DFT results

anisotropic Eliashberg theory in r2SCAN run on Pt5PbSi (P4/mmm) finished: superconducting temperature by anisotropic Eliashberg theory in r2SCAN = 0.0 K
anisotropic Eliashberg theory in r2SCAN run on SrAgAu4 (F-43m) finished: superconducting temperature by anisotropic Eliashberg theory in r2SCAN = 0.1 K
anisotropic Eliashberg theory in r2SCAN run on RhCuBe2 (Fm-3m) finished: superconducting temperature by anisotropic Eliashberg theory in r2SCAN = 0.0 K
anisotropic Eliashberg theory in r2SCAN run on Ra3Au2 (R-3m) finished: superconducting temperature by anisotropic Eliashberg theory in r2SCAN = 0.0 K
anisotropic Eliashberg theory in r2SCAN run on TlCu2Se2 (I4/mmm) finished: superconducting temperature by anisotropic Eliashberg theory in r2SCAN = 0.0 K
anisotropic Eliashberg theory in r2SCAN run on CaRhH3 (Pm-3m) finished: superconducting temperature by anisotropic Eliashberg theory in r2SCAN = 0.0 K
anisotropic Eliashberg theory in r2SCAN run on SnP (tin monophosphide) (I4mm) finished: superconducting temperature by anisotropic Eliashberg theory in r2SCAN = 0.2 K [measured: SnP (Fm-3m): superconducting temperature = 2.8 K]
anisotropic Eliashberg theory in r2SCAN run on LaPtSi3 (I4mm) finished: superconducting temperature by anisotropic Eliashberg theory in r2SCAN = 0.4 K